First-principles data

With HSE06@PBE, we obtain for BaHf₂O₆Sr in Fm3̄m (under biaxial strain of -0.5% in the (111) plane) a calculated smallest direct gap of 5.367 eV.
With GGA-PBE, we obtain for O₆Pb₂ScTa in Amm2 (under biaxial strain of -1% in the (001) plane) (remark: without LO-TO splitting) a highest Γ-point phonon frequency of 739 cm^-1. When unstrained O6Pb2ScTa (Fm-3m) is measured, the highest zone-centre phonon is 830 cm⁻¹ (Raman scattering).